Task: estimate the r2SCAN result for hexagonal LiO in P63/mmc (+4.5% shear strain between [0001] and [11-20]).
Answer: theoretical band gap 2.84 eV
Experiment gives unstrained LiO (P63/mmc) an optical gap of 3.0 eV (powder, 295 K, UV/Vis diffuse reflectance).

Task: estimate the PBEsol result for β-PbO2 in P42/mnm (-2.4% biaxial strain in the (100) plane).
Answer: lattice constant c 3.332 Å, mass per unit volume 9.447 g/cc, average nearest-neighbor distance 2.164 Å, shortest O nearest-neighbour distance 2.164 Å, longest O–X distance (X = first-shell neighbor) 2.192 Å and lattice strain perpendicular to the (100) planes 3.493 %
As measured, unstrained PbO2 (P42/mnm) has a density of 9.4 g/cm³ (298 K). As measured, unstrained PbO2 (plattnerite, P42/mnm) has a = 4.931, c = 3.367 Å.